Calculated properties

| crystal | space group | system | functional | remark | result | expt. |
|---|---|---|---|---|---|---|
| CsLiS | P6₃/mmc, #194 | - | DFT-PBEsol | - | lowest optical-branch frequency at the BZ center (negative for an imaginary mode) 45.21 cm-1; average electronic part of the relative permittivity 4.038; lattice thermal conductivity (κxx + κyy + κzz)/3 at 300 K 2.353 W/m·K; κL perpendicular to c at 300 K 2.616 W/m·K; c-axis κ_lat at 300 K 1.826 W/m·K; isotopically pure lattice thermal conductivity κ_pure at 300 K, averaged over x, y and z 2.387 W/m·K | - |
| BaZnGa₂Al | I-4m2, #119 | - | DFT-HSE06 | without LO-TO splitting | highest optical phonon frequency at Γ 250 cm-1 | - |
| Ca2N2S | C2/c | - | HISS | doubtful | calculated energy gap 0.5 eV | - |
| V₈Pd | I4/mmm, #139 | - | DFT (LDA) | - | DOS near EF (about ±0.2 eV) 1.047 states/eV per atom | - |
| SnHfF₆ | Fm-3m, #225 | - | PET-MAD-S 1.6 (machine-learned potential) | - | V/N 22 Å^3/atom | - |
| MoPt₂ | Immm, #71 | -3% uniaxial strain along [010], other dimensions held | OFR2 | - | DOS near EF (about ±0.2 eV) 0.590 states/eV per atom; mean carrier speed at the Fermi energy 5.376 10⁵ m/s; strain-induced change in total energy 20.12 meV per atom; uniaxial stress σ (positive in tension) -14.65 GPa | - |
| IrRuNi₂Si₂ | P4mm, #99 | - | DFT-r2SCAN | doubtful: the cells may be in different spin or electronic states, so their differences needn't come from the stated change | DOS near EF (about ±0.4 eV) 0.653 states/eV per atom; max. Γ phonon freq. (computed cell) 436.3 cm-1 | - |
| ZnIn₂Se₄ | P-42m, #111 | +1% biaxial strain in the (001) plane | DFT-r2SCAN | - | lowest optical-branch frequency at the BZ center (negative for an imaginary mode) 55.88 cm-1 | - |
| Au8SF6 | R-3 | - | PBEsol+D3(BJ) | doubtful: it includes the strain energy of another functional's geometry | formation energy per atom -0.3 eV per atom | - |
| ordered Ba₀.₅Sr₀.₅RhCoAs₂ | C222, #21 | - | PET-OMat-S (machine-learned potential) | - | vt (polycrystal) 1.988 km s⁻¹; ΘD (elastic) 243.2 K | - |
| In₇P₄Sb₃ | R3m, #160 | - | DFT-r2SCAN | - | crystallographic density Dx 5.173 g/cc; average nearest-neighbor distance ⟨dNN⟩ 2.627 Å; a-axis lattice constant 4.371 Å; c lattice constant 75.25 Å; average nearest-neighbor distance at the 4-coordinate In site 2.684 Å | - |
| Ge₂SiN₄ | Imma, #74 | - | DFT-PBEsol | without LO-TO splitting | highest optical phonon frequency at Γ 874 cm-1 | - |
| MgZrIrMn | F-43m | - | r2SCAN+SOC | - | magnetic moment 1.0 μB/atom | - |
| LaIBr₂ | Cmc2₁, #36 | +2% uniaxial strain along [100] | HLE17 | doubtful | calculated minimum vertical band gap 1.204 eV | - |
| NiAl | P3m1 | - | DFT-r2SCAN | - | ρph(300 K) in the ab plane 15.04 μΩ·cm; c-axis ρe-ph at 300 K 17.61 μΩ·cm; EPC constant λ 0.247; mean free path of electrons at 300 K 8.968 nm | NiAl (Pm-3m): resistivity 9.8 μΩ cm (295 K); NiAl (β, Pm-3m): resistivity 8.4 μΩ cm (298 K) |
| BeCuGaSe3 | Cm | - | r2SCAN+SOC | - | V/N 20 Å^3/atom | - |